DFT results

Compound & Space group & Case & Method & Remark & Result & lab value \\
\hline
InNbP$_{2}$Cl$_{2}$ & P2/m & - & PBE+D3(BJ) & doubtful & average DOS within approximately ±0.2 eV of the Fermi level 0.535 states/eV per atom & - \\
GeSi$_{7}$ & P$\bar{4}$m2 & - & GFN1-xTB (tight binding) & - & G$_{H}$ 44.68 GPa; aggregate Young's modulus Y (VRH) 113.7 GPa; second-order elastic constant C$_{11}$ 149.8 GPa; second-order elastic constant C$_{12}$ 38.65 GPa; second-order elastic constant C$_{13}$ 61.43 GPa & - \\
Cu & Fm-3m & - & PBE & - & bulk modulus B$_{0}$ 139 GPa & bulk modulus = 140 GPa (cold-drawn) \\
Pt$_{3}$Cd$_{3}$ZnSn & Pmm2 & - & PBEsol & - & theoretical energy band gap 0.0 eV & - \\
RuTa$_{3}$O$_{8}$ & Cmmm & - & PET-OMat-S (machine-learned potential) & without LO-TO splitting & highest phonon wavenumber at q = 0 (without LO–TO splitting) 744 1/cm & - \\
In3As2Sb & I-4m2 & - & PBEsol & - & formation enthalpy -0.1 eV/atom & - \\
Pb$_{3}$Se$_{2}$Te & Immm & under uniaxial strain of -0.8% in the [010] direction & PBE & - & harmonic mean of the directional hole effective masses 0.126 m_e; energy relative to the unstrained structure 0.722 meV/atom; σ$_{uniaxial}$ (tensile > 0) -0.903 GPa & - \\
Ba$_{2}$PbSnO$_{6}$ & P4/mmm & biaxially strained by -0.5% in the (001) plane & PBEsol & - & energy relative to the unstrained structure 0.765 meV/atom; mean in-plane stress σ$_{∥}$ (positive = tensile) -1.486 GPa & - \\
4H-ZnS & P63mc & -0.8% biaxial strain in the (10-10) plane & LDA & - & atomic volume 19 Å³/atom & unstrained ZnS (4-layer polytype, P63mc): volume = 19.81 Å³/atom (diffraction) \\
In3PSb2 & I-4m2 & +0.5% biaxial strain in the (001) plane & PBE+D3(BJ) & - & atomic volume 32 Å³/atom & - \\
monoclinic ordered Sn$_{0.5}$Ge$_{0.5}$Se$_{0.25}$S$_{0.25}$Te$_{0.5}$ & Pm & biaxial ε$_∥$ = -1.5%, (001) plane & r2SCAN+rVV10 & - & mean in-plane stress σ$_{∥}$ (positive = tensile) -1.220 GPa & - \\
Sc$_{2}$Y$_{2}$AlN$_{5}$ & R3m & at 15 gigapascals & PBEsol & - & a-axis lattice constant 3.159 Å; cell length c 38.45 Å; ρ 5.468 g/cc; ⟨d$_{NN}$⟩ 2.201 Å; shortest bond length from Sc to its first coordination sphere 2.202 Å; distance from Sc to its farthest first-shell neighbor 2.216 Å & - \\
GaAlNP & P3m1 & - & MACE-MPA-0 (machine-learned potential) & - & atomic volume 16 Å³/atom & - \\
NaLiV$_{4}$O$_{8}$ & P$\bar{1}$ & - & PBE+U & - & atomic volume 11 Å³/atom & - \\
Li & Fm$\bar{3}$m & - & LDA & - & second-order elastic constant C$_{44}$ 11.91 GPa; ν (Hill average) 0.324 & Li (bcc, Im-3m): Poisson's ratio = 0.36 (298 K) \\
rhombohedral In$_{2}$O$_{3}$ & - & - & PBE0@PBE & - & theoretical energy band gap 3.4 eV & optical gap = 3.7 eV (corundum (α)) \\